crystal	symmetry	case	experiment	functional	remark	result
Na3PS2Se2	Cc	Cc order	-	MACE-MPA-0 (machine-learned potential)	doubtful: the cells may differ in a second way, such as a distortion that only some of them made, so their differences needn't come from the stated change	ΔE relative to the Fmm2 configuration -5.112 meV per atom
SrBaO2	R-3m	at 4 GPa	-	DFT (PBE)	-	single-crystal elastic constant C33 154.4 GPa; single-crystal elastic constant C44 52.50 GPa
ScAlO3	R3	-1.5% biaxial strain in the (0001) plane, other dimensions held	-	DFT-LDA	doubtful: the k-points may have missed a band edge, or a crossing of bands	electron effective mass m* 2.53 m₀
caesium lead iodide (CsPbI₃)	Pnma, orthorhombic	-	formation enthalpy -538.9 kJ/mol (solution calorimetry in DMSO)	PBE+D3(BJ)	doubtful: it includes the strain energy of another functional's geometry	ΔE_f -1.31 eV per atom
Ga₄SbAs₃	P-43m, cubic	-	-	GFN1-xTB (tight binding)	-	volume per atom 25.3 Å3/atom
HfZrVSe6	P3m1	-	-	BLYP	-	electronic density of states near the Fermi level (within about 0.2 eV) 0.515 states/eV per atom; spin polarization near the Fermi level 35.00 %; maximum spin magnetic moment on a single atom 1.990 μ_B
CSi₉	Cm, monoclinic	-3.6% uniaxial strain along [001]	-	DFT (PBE)	-	volume per atom 17.6 Å3/atom
Al₂AsSb	R3m, rhombohedral	-1% biaxial strain in the (11-20) plane	-	DFT (PBE)	-	strain perpendicular to the (11-20) plane 0.631 %
WMoS4	P-6m2	+1.5% uniaxial strain along [0001], other dimensions held	unstrained Mo0.5W0.5S2 (alloy, P63/mmc): smallest direct gap 1.86 eV (300 K, A exciton transition energy, exciton binding not added)	LDA (VWN)	-	calculated minimum direct band gap 1.495 eV
BaGa₂ZrO₆	P4/mmm, tetragonal	-	-	PET-OMat-S (machine-learned potential)	-	single-crystal elastic constant C44 90.80 GPa; polycrystalline Poisson's ratio ν (Hill average) 0.272; longitudinal sound speed in the polycrystalline material 6.567 km/s; shear sound speed (polycrystalline) 3.675 km/s; Debye temperature Θ_D from the average sound velocity 535.6 K
Sn5C3	P-43m	-	-	DFT-LDA	-	B_0 98 GPa
SrCaZrMoO₆	Pmmm, orthorhombic	-	-	DFT (PBEsol)	-	density 5.231 g/cm³; average nearest-neighbor distance ⟨d_NN⟩ 2.155 angstrom; cell length a 4.013 angstrom; b 5.690 angstrom; c-axis length 5.713 angstrom; average of the 6 shortest interatomic distances from the Mo site 1.983 angstrom